Experiment gives ScRu (Pm-3m) a volume of 16.43 Å³/atom (diffraction). Within r²SCAN, CsCl-type ScRu is found to have an average volume per atom of 16 Å³ per atom.
Within GGA-PBE, L10 NiAu (antiferromagnetic order between adjacent (001) planes) is found to have an average volume per atom of 14 Å³ per atom.
Co3Ag in Pmmm (+3% biaxial strain parallel to (001)) was studied in EAM (force field), where its average volume per atom equals 13 Å³ per atom.
Experiment gives unstrained SrTiO3 (Pm-3m) a volume of 11.91 Å³/atom (diffraction). SrTiO3 in R3m (+2.25% biaxial strain parallel to (11-20)) was studied in PET-OMat-S+D3(BJ) (machine-learned potential), where its average volume per atom equals 12 Å³ per atom.
InScSi2O7 in C2 was studied in SevenNet-0 (machine-learned potential), where its average volume per atom equals 12 Å³ per atom.
Within GGA-PBE, BaSr2Ru3O9 in P4/mmm is found to have an average volume per atom of 13 Å³ per atom.
Hg4SSeTe2 in P3m1 (uniaxial strain ∥ [0001]: +1.6%) was studied in Stillinger-Weber (force field), where its average volume per atom equals 30 Å³ per atom.
Within GGA-PBEsol, Zr4Hf3N7 in C2/m (+2% biaxial strain in the (001) plane) is found to have an average volume per atom of 12 Å³ per atom.
Sn3GeO8 in I-42m (+1.2% biaxial strain in the (001) plane) was studied in GGA-PBEsol, where its average volume per atom equals 11 Å³ per atom.
Measurements on unstrained GaN (P63mc) find a volume of 11.52 Å³/atom (diffraction). Within RPBE+D3, GaN (+1% biaxial strain parallel to (0001)) is found to have an average volume per atom of 12 Å³ per atom.
Within DFT-LDA, RuPdZnPb in P4mm is found to have an average volume per atom of 16 Å³ per atom.
WMo3N4 in C2/m (-0.75% biaxial strain in the (001) plane) was studied in GGA-PBE, where its average volume per atom equals 10 Å³ per atom.
Within PBE+U, Gd3MnPb3Bi2 in P63/mcm is found to have an average volume per atom of 28 Å³ per atom.
Within GGA-PBE, LiScCoH5 in P4/nmm is found to have an average volume per atom of 8 Å³ per atom.
Si2GeO6 in C222 (+0.75% biaxial strain in the (001) plane) was studied in SevenNet-l3i5 (machine-learned potential), where its average volume per atom equals 15 Å³ per atom.
Within GGA-PBE, InGaAs2 in Pmc21 is found to have an average volume per atom of 27 Å³ per atom.
CdZn5S5Se in P3m1 (-1.6% biaxial strain in the (10-10) plane) was studied in PET-OMat-S (machine-learned potential), where its average volume per atom equals 21 Å³ per atom.
Within GFN1-xTB (tight binding), InAlP2 in P3m1 (uniaxial strain ∥ [1-100]: +1%) is found to have an average volume per atom of 24 Å³ per atom.
TaNbMo2Co8 in P3m1 (uniaxial strain ∥ [1-100]: +2%) was studied in r²SCAN (remark: doubtful), where its average volume per atom equals 13 Å³ per atom.
Within bond-order (force field), Cd2SeTe in P3m1 (+0.75% biaxial strain parallel to (0001)) is found to have an average volume per atom of 31 Å³ per atom.
Within PET-OMAD-S (machine-learned potential), CaLa2Sc in P-3m1 is found to have an average volume per atom of 33 Å³ per atom.
Co6PtNi in P-6m2 was studied in EAM (force field), where its average volume per atom equals 11 Å³ per atom.
Cs2Cr2P2O7 in Imm2 was studied in PBE+U, where its average volume per atom equals 21 Å³ per atom.
PbRuO3 in Pm-3m was studied in GGA-PBE (remark: doubtful), where its average volume per atom equals 13 Å³ per atom.